First-principles data

When C54 RuAl₂ is calculated with r2SCAN meta-GGA, the Hill shear modulus is 115.8 GPa, the isotropic Young's modulus in the Voigt–Reuss–Hill (VRH) scheme is 287.8 GPa, the Poisson's ratio from the Hill-averaged bulk and shear moduli is 0.242, the longitudinal sound velocity v_l (polycrystalline) is 7.382 km/s and the polycrystalline transverse sound velocity is 4.305 km/s.

We ran DFT (PBEsol) on NbRh₅ in Cmmm, #65 ((001) biaxial strain, ε = -2.4%) and found that its V/N is 13.7 A^3/atom.

In experiments on InS (Pnnm), the formation enthalpy is -133.9 kJ/mol (298 K). When indium monosulfide in Fm3̄m, #225 is calculated with MS-B86bl (remark: doubtful: it includes the strain energy of another functional's geometry), the formation enthalpy is -0.28 eV atom⁻¹.

When TaSi₃Ge₄ in Pm, #6 is calculated with DFT (PBEsol), the lowest q = 0 optical phonon frequency ν_opt (minus sign if imaginary) is -33.58 cm-1.

When BaZn₂Ni in R3m, #160 is calculated with DFT (PBEsol), the lowest q = 0 optical phonon frequency ν_opt (minus sign if imaginary) is 45.58 cm-1.

We ran r2SCAN meta-GGA on In₃GaN₄ in P4̄m2, #115 and found that its V/N is 14.5 A^3/atom.

We ran r2SCAN meta-GGA on PbMn₂O₆ in P3̄1m, #162 (remark: not the ground state) and found that its lattice constant a is 4.924 angstrom, its c is 4.584 angstrom, its mass per unit volume is 7.125 g/cm3 and its ⟨d_NN⟩ is 1.913 angstrom.

We ran MACE-MPA-0 (machine-learned potential) on Na₂CdI₄ in Cmmm, #65 and found that its formation enthalpy is -1.12 eV atom⁻¹.

As measured, unstrained TaRh3 (Pm-3m) has a volume of 14.38 Å³/atom (diffraction). When L12 TaRh3 in Pm-3m (-2.4% uniaxial strain along [001]) is calculated with HSE06 hybrid DFT, the V/N is 14.1 A^3/atom.

We ran r2SCAN meta-GGA on Li₂SiS₃ in Cmc2₁, #36 (external pressure of 2 GPa) and found that its V/N is 18.7 A^3/atom.

We ran MACE-MPA-0 (machine-learned potential) on BaPdS2O6 in C2/c and found that its V/N is 17.7 A^3/atom.

We ran SCAN+rVV10 on SnHgS₂ in P3m1, #156 and found that its formation enthalpy is -0.33 eV atom⁻¹.